Computed values

Within revPBE+D3, CoGa3 (space group P4_2/mnm, No. 136) is found to have an atomic volume of 15.1 Å3/atom. In experiments on it, the volume is 15.60 Å³/atom (diffraction).

C15 TaV2 was studied in vdW-DF2, where its net magnetization equals 0.00 μB per atom.

perovskite KZnF3 (space group Pm-3m) was studied in hybrid DFT (HSE06), where its C33 equals 131 GPa, its C44 equals 35.9 GPa and its C66 equals 35.9 GPa. As measured, KZnF3 (Pm-3m) has a C44 of 38.1 GPa.

C15 ZrV2 was studied in DFT (r2SCAN), where its energy required to separate the solid into free neutral atoms equals 4.94 eV atom⁻¹.

Within r2SCAN+D3, LiH (space group Fm-3m) is found to have an atomic volume of 7.7 Å3/atom. Experiment gives it a volume of 8.45 Å³/atom (diffraction).

Within HSEsol, antifluorite dilithium selenide is found to have a computed min. direct gap of 4.37 eV.

Within vdW-DF2, claudetite (arsenious oxide) (space group P2_1/c, No. 14) is found to have a computed VBM–CBM gap of 3.68 eV. When As2O3 (P21/c) is measured, the band gap is 4.0 eV (monoclinic).

aluminium tribromide (space group P2_1/c, No. 14) was studied in rVV10, where its cell length a equals 7.490 angstrom, its lattice parameter b equals 6.865 angstrom, its unit-cell parameter c equals 10.037 angstrom and its lattice angle β equals 96.65 deg.